DFT results

We ran r2SCAN on zincblende cadmium selenide (F-43m, No. 216) (applied [001]–[110] shear of +2.25%) and found that its mean NN distance is 2.649 angstrom, its minimum distance from Cd to its nearest neighbors is 2.649 angstrom and its maximum first-shell Cd–neighbour separation r_max is 2.657 angstrom.
When MoReS4 (P-6m2) is calculated with PBE+D3(BJ), the volume per atom is 17.0 Å³/atom.
Measurements on BaI2 (Pnma) find a volume of 42.18 Å³/atom (diffraction). When Fe2P-type barium iodide is calculated with PET-MAD-S 1.6+D3(BJ) (machine-learned potential), the volume per atom is 41.3 Å³/atom.
We ran PBEsol on Sc2Ta2Al3 (P6/mmm, No. 191) (+1% equibiaxial strain in (0001), other strain components zero) and found that its electronic DOS in a window of about ±0.2 eV centered on the Fermi energy is 0.590 states/eV per atom, its elastic strain energy is 3.129 meV per atom and its average in-plane stress (tensile positive) is 2.941 GPa.
When SnSrTi2O6 (Fm-3m) is calculated with PBEsol, the volume per atom is 11.8 Å³/atom.
We ran LDA on CrFeP2 (P-3m1, No. 164) and found that its electronic DOS in a window of about ±0.2 eV centered on the Fermi energy is 0.712 states/eV per atom and its avg. Fermi velocity vF is 2.224 10⁵ m/s.
We ran r2SCAN+D3(BJ) on ordered SnPtS3.5Se0.5 (Cm, No. 8) and found that its minimum distance from Pt to its nearest neighbors is 2.386 angstrom and its maximum first-shell Pt–neighbour separation r_max is 2.495 angstrom.
When ordered PbHf0.5Ti0.5O3 (Amm2, No. 38) is calculated with PBE (remark: doubtful), the conduction-band effective mass is 1.14 m_e.
We ran PBE+D3(BJ) on CaMgPBr (R3m, No. 160) and found that its volume per atom is 23.8 Å³/atom.
We ran optB88-vdW on ZrRuN2 (R-3m, No. 166) and found that its volume per atom is 10.7 Å³/atom.
When unstrained ZrSiO4 (zircon, tetragonal, I41/amd) is measured, the highest zone-centre phonon is 1008 cm⁻¹ (Raman spectroscopy). When ZrSiO4 (zirconium silicate) (F-43m, No. 216) (-1% (110) biaxial strain) is calculated with LDA (remark: without LO-TO splitting), the highest-frequency Γ mode without LO–TO splitting is 1071 cm⁻¹.
We ran PBEsol on TiTaAl4 (Imma, No. 74) (+1.6% (100) biaxial strain) and found that its volume per atom is 16.0 Å³/atom.
When WSiC2 (P63mc) (at 5 GPa) is calculated with PW91, the electronic DOS in a window of about ±0.2 eV centered on the Fermi energy is 0.454 states/eV per atom.
In experiments on unstrained KFeCl3 (Pnma), the ordered moment is 4.1 μB (for Fe, 4.2 K, neutron diffraction). We ran LDA on KFeCl3 (Pnma, No. 62) (+1.5% (010) biaxial strain) and found that its largest local magnetic moment (spin contribution) is 3.456 μB.
We ran PET-OMAD-S (machine-learned potential) on Ru5Pt (P-6m2, No. 187) (-0.75% (0001) biaxial strain) and found that its volume per atom is 13.5 Å³/atom.
When ordered In0.75Ga0.25Se0.5S0.5 (P3m1, No. 156) (+4.5% (0001) biaxial strain) is calculated with SCAN (remark: doubtful: it includes the strain energy of another functional's geometry), the elastic strain energy is 30.49 meV per atom.
When Zn2Cd3Sn3O8 (P4mm, No. 99) is calculated with r2SCAN+D3(BJ) (remark: doubtful: it includes the strain energy of another functional's geometry), the formation enthalpy is -1.11 eV atom⁻¹.
When ordered IrNi3Ge0.5Si3.5 (Pm, No. 6) (-1% (001) biaxial strain) is calculated with SevenNet-l3i5 (machine-learned potential), the elastic strain energy is 1.570 meV per atom and the average in-plane stress (tensile positive) is -1.973 GPa.
When ScHf4N5 (I4/m, No. 87) (ε_[110] = -1%, uniaxial) is calculated with SevenNet-l3i5 (machine-learned potential), the volume per atom is 11.6 Å³/atom.
When InGaAlSb3 (P3m1, No. 156) (+1.5% (0001) biaxial strain) is calculated with PBE, the volume per atom is 33.0 Å³/atom.
We ran PBE on Li4SrSe2Br2 (P4/mmm, No. 123) and found that its calculated energy band gap is 2.67 eV.
We ran AM05 on Co6HfZr2Si6 (C2/m, No. 12) (+0.8% (001) biaxial strain) and found that its electronic DOS in a window of about ±0.4 eV centered on the Fermi energy is 0.607 states/eV per atom.
When Bi2SeTe2 (alloy, R-3m) is measured, the bulk modulus is 38.3 GPa (synchrotron powder diffraction). When Bi2SeTe2 (R3m, No. 160) is calculated with MACE-MPA-0+D3(BJ) (machine-learned potential), the B0 is 34 GPa.
We ran PBE on ScY2InO6 (R3, No. 146) and found that its volume per atom is 13.6 Å³/atom.